PBE+D3(BJ) run on TiHf4Se10 in #12, nanosheet, 2-layer-thick film (remark: doubtful: the gap is so narrow that the bands may be crossed or inverted) finished: computed smallest direct gap = 0.029 eV
GGA-PBE run on Na3AsSe4 in #114, (100) slab, 14.8-Å-thick slab finished: computed smallest direct gap = 0.791 eV
HSE06@PBE run on ZnCdSeTe in #156, (11-20) slab, 6.5-Å-thick slab finished: computed smallest direct gap = 2.512 eV
GGA-PBEsol run on BiMgK in #129 finished: computed smallest direct gap = 0.463 eV [experimental value: band gap 0.02 eV (single crystal, 5.2 K, scanning tunnelling spectroscopy)]
DFT-LDA run on 2H-SiC in P63mc, (10-10) surface, 10.7 Å film, hydrogen-capped finished: computed smallest direct gap = 3.062 eV [experimental value: bulk SiC (cubic, F-43m): smallest direct gap 6.0 eV (300 K)]
PBE0@PBE run on InGaO3 in #148 finished: computed smallest direct gap = 4.271 eV [experimental value: InGaO3 (β-Ga2O3 type, C2/m): band gap 3.3 eV (approximate)]
HSE06@PBE run on Al3PAsSb in #8, (010) slab, 4.1-Å-thick slab finished: computed smallest direct gap = 2.631 eV
r²SCAN+D3(BJ)-ATM run on Ga5PAs4 in #160, (11-20) slab, 8.1-Å-thick slab finished: computed smallest direct gap = 1.661 eV [experimental value: bulk Ga5PAs4 (alloy, F-43m): band gap 1.62 eV (300 K)]